compound	space group	system	theory	remark	result	observed
BaCaTe2	R-3m	at 600 K	r²SCAN+rVV10	-	lattice heat conductivity 2.1 W/mK; kL (no isotope scattering) 2.2 W/mK; phonon thermal conductivity for a grain size of 100 nm 1.7 W/mK; thermal diffusivity α (lattice only) 1.9 mm²/s; CV 1.10 MJ/(m³ K); anharmonic linewidth/frequency (heat-capacity-weighted, %) 3.6	-
Mg2MnAl3S8	R-3m	at 600 K	DFT-r2SCAN	metallic, and in good metals electrons carry most of the heat; the lattice part leaves out scattering by electrons, so may be too high	lattice heat conductivity 3.2 W/mK; kL (no isotope scattering) 3.2 W/mK; phonon thermal conductivity for a grain size of 100 nm 2.5 W/mK; thermal diffusivity α (lattice only) 1.5 mm²/s; CV 2.11 MJ/(m³ K); anharmonic linewidth/frequency (heat-capacity-weighted, %) 4.6	-
cubic perovskite BaNbO3	Pm-3m	at 600 K	DFT-r2SCAN	metallic, and in good metals electrons carry most of the heat; by r2SCAN, their part is 74 W/(m K) at 300 K; the lattice part leaves out scattering by electrons, so may be too high	lattice heat conductivity 5.6 W/mK; kL (no isotope scattering) 5.6 W/mK; phonon thermal conductivity for a grain size of 100 nm 4.3 W/mK; thermal diffusivity α (lattice only) 2.0 mm²/s; CV 2.84 MJ/(m³ K); anharmonic linewidth/frequency (heat-capacity-weighted, %) 3.0	-
Nb3B2	P4/mbm, tetragonal	for T = 600 K	DFT-r2SCAN	metallic, and in good metals electrons carry most of the heat; by r2SCAN, their part is 83 W/(m K) at 300 K; the lattice part leaves out scattering by electrons, so may be too high	lattice heat conductivity 62 W/mK; kL (no isotope scattering) 62 W/mK; phonon thermal conductivity for a grain size of 100 nm 30 W/mK; thermal diffusivity α (lattice only) 20 mm²/s; CV 3.05 MJ/(m³ K); anharmonic linewidth/frequency (heat-capacity-weighted, %) 0.63	-
ZnWN2	P63mc, hexagonal	for T = 600 K	DFT-r2SCAN	-	lattice heat conductivity 11 W/mK; kL (no isotope scattering) 11 W/mK; phonon thermal conductivity for a grain size of 100 nm 8.7 W/mK; thermal diffusivity α (lattice only) 3.2 mm²/s; CV 3.58 MJ/(m³ K); anharmonic linewidth/frequency (heat-capacity-weighted, %) 2.7	-
hexagonal trilithium antimonide	P63/mmc, hexagonal	for T = 300 K	DFT-r2SCAN	-	lattice thermal conductivity along the a axis 2.9 W/mK; b-axis lattice thermal conductivity 2.9 W/mK; κL along c 2.7 W/mK	Li3Sb (Fm-3m): thermal conductivity 2 W/(m K) (polycrystal, 98% dense, 300 K, less the electrons' part, laser flash with Dulong-Petit heat capacity)
Sr2PtSbO6	C2/m, monoclinic	for T = 300 K	DFT-r2SCAN	-	lattice heat conductivity 5.5 W/mK; kL (no isotope scattering) 5.6 W/mK; phonon thermal conductivity for a grain size of 100 nm 3.7 W/mK; thermal diffusivity α (lattice only) 2.4 mm²/s; CV 2.34 MJ/(m³ K); anharmonic linewidth/frequency (heat-capacity-weighted, %) 2.2	-
MgPdF6	P-31c, trigonal	for T = 300 K	DFT-r2SCAN	-	lattice thermal conductivity along the a axis 6.7 W/mK; b-axis lattice thermal conductivity 6.7 W/mK; κL along c 9.4 W/mK	-